Simulation summary

compound	space group	system	method	remark	result	observed
SnWO5	Cm	-	DFT-PBEsol	-	calculated band gap 2.08 eV	-
YSc2N3(010) surface	C2/m	9.9 Å thick layer	DFT-PBE	-	calculated smallest direct gap 0.874 eV	-
PtPBr	P3m1	-	rev-vdW-DF2	-	lattice constant a 3.516 Å; lattice constant c 6.119 Å	-
Tl3Br2I(11-20) surface	P-6m2	4.5 Å thick layer	PET-MAD-S 1.6 (machine-learned potential)	-	surface energy 0.11 J/m2	-
WC-type MoP(11-20) surface	-	4.9 Å thick layer	DFT (LDA)	doubtful: it includes the strain energy of another functional's geometry	surface energy 2.68 J/m2	-
Li3InGa	R3m	-	RPBE	-	density of states within about 0.2 eV of the Fermi level 0.216 states/eV per atom; shear modulus (Hill average) 24.95 GPa; Young's modulus (Hill average) 58.98 GPa; elastic constant C11 81.05 GPa; elastic constant C12 11.68 GPa; elastic constant C13 3.50 GPa	-
WSeS	-	freestanding sheet	DFT-PBEsol	doubtful	electron affinity 3.71 eV	-
Co7AuIn4	P2/m	Zn_In (next to 1 Au, 10 Co and 3 In), 1-in-8 replacement	DFT-PBEsol	-	substitution energy -0.27 eV	-
Fe2PBr	P4mm	freestanding sheet, 2-layer slab	DFT (LDA)	-	net magnetic moment 1.25 μB/atom	-
NiCu4(001) surface	C2/m	10.9 Å thick layer	DFT-PBE	-	work function 4.46 eV	-
2H-InAs(10-10) surface	-	18.7 Å thick layer	DFT-PBE	-	ionization energy 4.81 eV	InAs (F-43m): ionisation energy = 5.31 eV (photothreshold)
Li2Sb2SeS3	Pm	-	DFT-PBE	-	density 3.929 g/cm³; mean distance to the nearest neighbour 2.535 Å; lattice constant a 5.698 Å; lattice constant b 5.614 Å; lattice constant c 5.717 Å; β of the conventional cell 92.06 °	-
AlTaCSi	R3m	Ge_Si, 1-in-7 replacement	DFT-PBE	-	substitution energy 0.03 eV	-
TiNbN2	I4_1/amd	S_N, dopant: S, 25%	AM05	-	density of states within about 0.4 eV of the Fermi level 0.447 states/eV per atom	-
ordered Rb0.5K0.5Sr3	P-6m2	-	DFT-r2SCAN	-	density of states within about 0.4 eV of the Fermi level 1.134 states/eV per atom	-
ordered Hf0.5Zr0.5(11-20) surface	P-6m2	11.1 Å thick layer	DFT-PBE	doubtful: it includes the strain energy of another functional's geometry	surface energy 1.75 J/m2	-
Hf2NbN3(001) surface	Immm	9.5 Å thick layer	revPBE	-	density of states within about 0.2 eV of the Fermi level 0.488 states/eV per atom	-
cubic perovskite SrZrO3	-	-	DFT-PBE	-	calculated band gap 3.38 eV	-
A15 Nb3Pb	Pm-3n	Ga substituting for Pb, 1 in 8	MACE-MPA-0 (machine-learned potential)	-	substitution energy -1.28 eV	-
Y2ScGaN4	R3m	(11-20) surface, 8.2 Å film	DFT-PBEsol	-	surface energy 2.10 J/m2	-
α-SnSe	Pnma	freestanding sheet, 1 ML	LAK	-	calculated smallest direct gap 1.344 eV	bulk SnSe (orthorhombic (GeS-type, Pnma)): smallest direct gap = 1.07 eV (single crystal, 20 K, photoreflectance)
InAlAsSb	R3m	(11-20) surface, 6.5 Å film	revPBE+D3	-	electron affinity 4.53 eV	-
rutile CrO2	-	neutral V_Cr, supercell of 24 atoms	LAK	-	density of states within about 0.4 eV of the Fermi level 0.305 states/eV per atom; spin polarisation near the Fermi level 99.96 %; net spin moment of the cell 10 μB; largest spin moment on one atom 2.191 μB	-
InGa3AlP5	R3m	-	PET-OMat-S (machine-learned potential)	-	volume 21.9 Å³/atom	-
LaCoSi(100) surface	P4/nmm	6.0 Å thick layer	MACE-MPA-0 (machine-learned potential)	-	surface energy 1.14 J/m2	-
Ga6Te3Se2S	-	freestanding sheet	PBE+D3(BJ)	doubtful	electron affinity 4.42 eV	-
AuAgZn2	Fm-3m	neutral Ag vacancy, 32-atom cell, from the pure elements	revTPSS	doubtful: it includes the strain energy of another functional's geometry	formation energy 0.58 eV	-
Ca2AsH	P4/mmm	Ge_As, 1-in-8 replacement	DFT (LDA)	doubtful	net spin moment of the cell 0.325 μB; largest spin moment on one atom 0.059 μB	-
NbW2SiGe5(010) surface	Cm	4.7 Å thick layer	DFT-PBEsol	-	mean distance to the nearest neighbour 2.601 Å; distance between the film's outermost nuclei 3.703 Å; shortest distance between two atoms 2.483 Å	-
W2MoS4Se2	Cm	-	rev-vdW-DF2	doubtful	mean electron effective mass 0.59 m_e	-
chalcopyrite ZnSnP2	I-42d	(110) surface, 6.0 Å film	DFT-PBEsol	doubtful: the gap is so narrow that the bands may be crossed or inverted	calculated band gap 0.08 eV	bulk ZnSnP2 (chalcopyrite, I-42d): band gap = 1.6 eV (direct, approximate value)
FeCoPtNi(110) surface	P4mm	3.7 Å thick layer	DFT (LDA)	-	mean distance to the nearest neighbour 2.339 Å; distance between the film's outermost nuclei 1.909 Å; shortest distance between two atoms 2.277 Å	-